First-principles data

HSEsol predicts that titanium(III) nitride has a volume per atom of 9.1 Å³ per atom. Measurements on TiN (Fm-3m) find a volume of 9.49 Å³/atom (diffraction).